DFT results

| Formula | Symmetry | System | Theory | Remark | Result | measured |
|---|---|---|---|---|---|---|
| trigonal sodium lead copper fluoride NaPbCuF$_{6}$ | P312, No. 149 | - | r²SCAN | - | size of the spin moment per copper atom with spin-orbit interaction included 1.18 μB | - |
| triclinic C$_{11}$H$_{9}$AuCl$_{3}$N | P-1, No. 2 | - | HSE | - | theoretical VBM–CBM gap 2.6 eV | - |
| monoclinic barium palladium zirconium telluride BaPdZrTe$_{3}$ | P2$_{1}$/m, No. 11 | - | r2SCAN+rVV10 | - | Bader partial charge averaged over Ba sites 1.35 e; Bader partial charge averaged over Pd sites -0.37 e; Bader partial charge averaged over Zr sites 1.75 e; Bader partial charge averaged over Te sites -0.91 e | - |
| orthorhombic scandium phosphide Sc$_{3}$P$_{2}$ | Pnma, No. 62 | - | r²SCAN | - | mean imaginary part of the interband dielectric function from 800 to 2500 nm 25 | - |
| Na4PtSc3O8 | C2/m | - | r²SCAN | - | splitting between the top valence band and the next same-spin band 0.73 eV | - |
| orthorhombic Nb-W-Mo compound NbWMo | Fmm2, No. 42 | - | r²SCAN | - | theoretical VBM–CBM gap 0.0 eV | - |
| monoclinic rubidium magnesium neptunium oxide Rb$_{2}$MgNp$_{3}$O$_{12}$ | C2/m, No. 12 | - | r2SCAN+U | - | total spin moment M$_{spin}$ with spin–orbit coupling (SOC) 0.95 μB per formula unit | - |
| monoclinic C$_{38}$H$_{32}$As$_{2}$ | C2, No. 5 | - | r2SCAN+rVV10 shifted to the HSE06 gap | - | direct-transition absorption onset at α = 1 × 10⁴ cm⁻¹ 4.45 eV; theoretical absorption onset energy minus bandgap 0.03 eV; direct-transition absorption onset at α = 10 × 10⁴ cm⁻¹ 4.64 eV; direct contribution to the absorption coefficient at 589 nm 0.00 per μm; ideal solar cell efficiency for a 0.5 μm thick absorber with direct absorption only 0.0 % | - |
| tetragonal Sc-Zr-Ru-Cu compound ScZrRuCu | P4mm, No. 99 | 99Ru Mössbauer effect | r²SCAN | - | Ru isomer shift δ (vs. Ru metal) 0.00 mm/s; electric quadrupole interaction parameter eQV_zz for ruthenium 0.25 mm/s; electric field gradient V$_{zz}$ at Ru 3.23 ×10²¹ V/m²; asymmetry parameter η of the Ru EFG tensor 0.00 | - |
| hexagonal tantalum niobium gallium carbide TaNbGaC | P6$_{3}$mc, No. 186 | - | r²SCAN | - | shear elastic modulus 118 GPa; E-modulus 296 GPa; Poisson ratio (ν) 0.25; density 10.3 g/cm^3; K 199 GPa; A^U 0.30 | - |
| tetragonal Co-Zn compound CoZn | P4/mmm, No. 123 | - | r²SCAN | - | Bader partial charge averaged over Co sites -0.07 e; Bader partial charge averaged over Zn sites 0.07 e | - |
| cubic niobium cobalt silicide Nb$_{3}$Co$_{6}$Si$_{2}$ | Im-3m, No. 229 | - | r²SCAN | - | shear elastic modulus 132 GPa; E-modulus 325 GPa; Poisson ratio (ν) 0.23; density 8.39 g/cm^3; K 204 GPa; A^U 0.33 | - |
| tetragonal manganese nickel bismuth arsenide MnNi$_{7}$Bi$_{2}$As$_{2}$ | I4/mmm, No. 139 | - | r²SCAN | - | electric field gradient V$_{zz}$ at Mn -0.77 ×10²¹ V/m²; asymmetry parameter η of the Mn EFG tensor 0.00; unsigned quadrupole coupling constant (QCC) of Mn 6.12 MHz; highest NQR transition frequency for Mn 1.84 MHz; electric field gradient V$_{zz}$ at Bi 20.7 ×10²¹ V/m²; asymmetry parameter η of the Bi EFG tensor 0.00 | - |
| orthorhombic La-Ag-Ga compound La$_{3}$Ag$_{3}$Ga$_{2}$ | Cmcm, No. 63 | - | r²SCAN | - | perceptual lightness L* 79; a* coordinate in CIELAB color space -2; CIE b* 5; chroma C* 5 | - |
| CrCoNiRh | Pmmm | - | r²SCAN | - | Bader partial charge averaged over Cr sites 0.88 e; Bader partial charge averaged over Co sites 0.07 e; Bader partial charge averaged over Ni sites -0.25 e; Bader partial charge averaged over Rh sites -0.70 e | - |
| cubic mercury cadmium telluride Hg$_{3}$CdTe$_{4}$ | P-43m, No. 215 | - | r2SCAN+rVV10 | - | shear elastic modulus 13.3 GPa; E-modulus 36.1 GPa; Poisson ratio (ν) 0.36; density 7.32 g/cm^3; K 42.9 GPa; A^U 1.2 | - |
| La2IrPt3Ge4 | P-4m2 | - | r²SCAN | - | La 5d orbital occupancy per atom 2.2; occupied La 5d band center relative to the Fermi level -2.93 eV; La 4f orbital occupancy per atom 0.2; occupied La 4f band center relative to the Fermi level -2.26 eV; Ir 5d orbital occupancy per atom 8.0; occupied Ir 5d band center relative to the Fermi level -3.05 eV | - |
| orthorhombic cesium lithium actinium selenide CsLiAc$_{2}$Se$_{4}$ | Cmcm, No. 63 | - | r2SCAN+rVV10 | - | Bader partial charge averaged over Cs sites 0.79 e; Bader partial charge averaged over Li sites 0.88 e; Bader partial charge averaged over Ac sites 2.00 e; Bader partial charge averaged over Se sites -1.42 e | - |
| monoclinic calcium iridium arsenide Ca$_{4}$Ir$_{8}$As$_{7}$ | P2$_{1}$/m, No. 11 | - | r²SCAN | - | atomic volume 19 Å3/atom | volume 18.55 Å³/atom (diffraction) |
| Ba3Co4Si16 | I4/mmm | - | r²SCAN | metallic, and in good metals electrons carry most of the heat | ratio of bulk modulus to shear modulus 4.95; speed of longitudinal sound waves 5.28 km/s; transverse acoustic velocity 2.11 km/s; average elastic wave velocity v$_{m}$ 2.39 km/s; Debye characteristic temperature 275 K; amorphous limit of the lattice thermal conductivity 0.79 W/m-K | - |
| trigonal K$_{3}$PaGe$_{2}$O$_{8}$ | P-3m1, No. 164 | - | r²SCAN | - | electron density-of-states effective mass 33 m_e; effective density of states in the conduction band at 300 K 4.7e+21 cm⁻³; E$_{CB2}$ − E$_{CB1}$ 0.49 eV; effective mass of a hole (m*$_{h}$) 15 m_e; hole DOS mass m$_{dh}$ 21 m_e; effective density of states for holes at T = 300 K 2.4e+21 cm⁻³ | - |
| Eu3Pt7B2 | R-3m | - | r²SCAN | - | B 2p orbital occupancy per atom 2.5; occupied B 2p band center relative to the Fermi level -5.36 eV | - |
| orthorhombic K$_{2}$TeOF$_{4}$ | Cmcm, No. 63 | - | GW (G₀W₀@r2SCAN) | - | theoretical minimum direct energy gap 8.47 eV; QP weight at the VBM 0.79; QP renormalization factor Z$_{CBM}$ 0.85; theoretical electronic band gap E$_{g}$ with SOC included 8.35 eV; theoretical minimum direct band gap with spin-orbit coupling 8.41 eV | - |
| CaMg2TcN4 | Pmn21 | - | r²SCAN | - | net magnetization 0.0 μB per atom | - |